Simulation summary

We ran r2SCAN on Cu2O with 10^18.5 nitrogen dopant atoms per cubic centimetre, synthesized at 600 °C with the anion share set to 1 and found that its log10 of the compensating charge density in e/cm³ is 13.69.
When Al13Hf3Mg2Sc2 [P4mm] is calculated with r²SCAN, the atomic volume is 17.4 Å³ per atom.
We ran PBEsol on Si: the Si(001) surface with 1 B and 1 C added, structure 4f65d4 and found that its E_rel (start = 0) is -2.00 eV.
We ran HSE06+D3 on BN [F-43m] and found that its atomic volume is 5.7 Å³ per atom. In experiments on BN (F-43m), the volume is 5.91 Å³/atom (diffraction).